First-principles data

DFT-r2SCAN predicts that Zn₄SeTe₃ in Cm has a mean atomic volume of 26.9 Å3/atom.
DFT-PBEsol gives a neutral vacant Ti site in SnZnTi₂ in Pmmm (32-atom simulation cell, with respect to the elemental phases) a formation energy E_f of 1.52 eV.
DFT-r2SCAN gives TaTiCN in R3m an average DOS within approximately ±0.2 eV of the Fermi level of 0.316 states/eV per atom and a mean Fermi velocity ⟨v_F⟩ of 7.049 10⁵ m/s.
DFT-r2SCAN predicts that Cu on the Cd site (site 1 of 4) in Cd₆SSe₅ in R3 (substituted fraction x = 1/12) has a substitutional energy of 1.82 eV.
PBE+D3(BJ) predicts that a freestanding sheet of Ga₂TeSe in R3m (2-layer slab) (remark: doubtful) has a valence band maximum below the vacuum level of 5.43 eV.
As measured, bulk Au (phase not stated) has a band gap of 0 eV (a metal, no gap). PBE+D3(BJ) predicts that body-centered cubic gold (111) (4.8 Å thick film) has a computed band gap of 0.00 eV.
rev-vdW-DF2 gives a slab cut parallel to the (100) plane of InAg (thickness: approx. 7 Å, indexing: ordered cell) a WF of 4.29 eV.
PET-OMat-S (machine-learned potential) predicts that V₂ErGdO₈ in I4̄m2 has a Hill-averaged shear modulus G_H of 47.48 GPa, an isotropic Young's modulus in the Voigt–Reuss–Hill (VRH) scheme of 126.5 GPa, a highest Gamma-point phonon wavenumber of the calculated cell of 866.8 1/cm, an excess enthalpy over a mechanical mixture of I41/amd ErVO₄ and I41/amd GdVO₄ of 3.537 meV per atom, a VRH Poisson's ratio of 0.332 and a polycrystalline longitudinal sound velocity of 5.837 km s⁻¹.
rVV10 predicts that the (11-20) surface of Na2TaNbO6 in R-3 (11.1 Å film) has a computed band gap of 2.80 eV.
DFT (LDA) predicts that a neutral interstitial H atom in GaIn₂As₃ in P3m1 (24-atom simulation cell, with respect to the elemental phases) (remark: doubtful: it includes the strain energy of another functional's geometry) has a formation energy E_f of 0.78 eV.
DFT-PBE predicts that NbTaO₅ in P2₁/m has a minimum atomic pair distance r_min of 1.789 Å.
HSE03 gives InScYN₃ in P3m1 a computed largest spacing between adjacent energy levels near the Fermi level of 1.816 eV and a computed energy gap between occupied and unoccupied states of 1.816 eV.
DFT-PBEsol gives Mo₆W (112̄0) in R3̄ (17.6 Å thick film) an average DOS within approximately ±0.2 eV of the Fermi level of 0.680 states/eV per atom.
SevenNet-0 (machine-learned potential) gives orthorhombic barium metaplumbate a bulk elastic modulus of 93 GPa.
SevenNet-l3i5 (machine-learned potential) predicts that a neutral vacant Cd site in InCdScO₄ in R3m (49-atom simulation cell, with respect to the elemental phases) has a formation energy E_f of 3.66 eV.
DFT (LDA) predicts that Fe₃Mn in Pm3̄m (remark: doubtful) has a polycrystalline longitudinal sound velocity of 7.840 km s⁻¹, a transverse elastic wave velocity in the polycrystal of 4.361 km s⁻¹ and a Debye temperature (elastic) of 677.4 K.
DFT-HSE06 gives Cd₂SrBaNa₄Sb₄ in Pm (remark: doubtful: it includes the strain energy of another functional's geometry) an excess enthalpy over a mechanical mixture of Pmc21 Na₂SrCdSb₂ and Pmc21 Na₂BaCdSb₂ of 1.371 meV per atom.
DFT-r2SCAN predicts that AlInS₃ in R3̄ has a computed largest spacing between adjacent energy levels near the Fermi level of 1.824 eV and a computed energy gap between occupied and unoccupied states of 1.824 eV.
DFT-PBEsol predicts that Cu₂Co₈TaTi in R3m has an E_f of -0.10 eV/atom.
When bulk KO3Cl (P21/m) is measured, the band gap is 8.0 eV (reflection and photoemission yield spectra). PBE0@PBE predicts that monoclinic KO₃Cl (010) (8.4 Å thick film) has a computed direct gap E_g,dir of 7.670 eV.
DFT-PBE predicts that WTl₂Cl₆ (111) in Fm3̄m (5.8 Å thick film) has an E_surf of 0.03 J/m^2.
DFT-PBE predicts that Al₃CuIr (112̄0) in P3m1 (6.3 Å thick film) has an average DOS within approximately ±0.2 eV of the Fermi level of 0.461 states/eV per atom.
DFT-PBE gives Ba2ZrTiO6 in P4mm a density of 5.947 g/cc, a mean nearest-neighbor separation of 2.154 Å, a lattice parameter a of 5.797 Å, a lattice parameter c of 4.235 Å and an average nearest-neighbor distance around Ba (CN = 4) of 2.875 Å.
DFT-PBE predicts that thallium pyrovanadate (101̄0) in P3̄m1 (5.3 Å thick film) has a valence band maximum below the vacuum level of 5.79 eV.